Simulation summary

Task: estimate the MACE-MPA-0 (machine-learned potential) result for YCuOSe (R3m, #160).
Answer: shear modulus (Hill average) 20.44 GPa, Young's modulus (Hill average) 56.29 GPa, elastic constant C11 164.7 GPa, elastic constant C12 108.4 GPa, elastic constant C13 38.17 GPa and elastic constant C33 78.04 GPa

Q: What does PET-OMAD-S (machine-learned potential) give for Au4Ag intermetallic (C2/m, #12)?
A: The shear modulus (Hill average) is 25.54 GPa and the Young's modulus (Hill average) is 72.42 GPa.

Task: estimate the MACE-MPA-0+D3(BJ) (machine-learned potential) result for HfGeO4 (Cmmm, #65).
Answer: shear modulus (Hill average) 105.4 GPa, Young's modulus (Hill average) 269.4 GPa, Poisson's ratio (Hill average) 0.278, longitudinal speed of sound in a polycrystal 6.583 km/s, transverse speed of sound in a polycrystal 3.649 km/s and elastic Debye temperature 543.8 K

Task: estimate the SevenNet-l3i5 (machine-learned potential) result for cadmoselite (CdSe).
Answer: shear modulus (Hill average) 13.20 GPa, Young's modulus (Hill average) 36.06 GPa, elastic constant C11 62.80 GPa, elastic constant C12 38.52 GPa, elastic constant C13 31.81 GPa and elastic constant C33 72.72 GPa
In the lab, it shows a shear modulus of 15.3 GPa, a Young's modulus of 41 GPa (polycrystal, 298 K), a C11 of 74.1 GPa (hexagonal, single crystal, 298 K), a C12 of 46.1 GPa, a C13 of 39.3 GPa (at room temperature, on a single crystal) and a C33 of 84.3 GPa.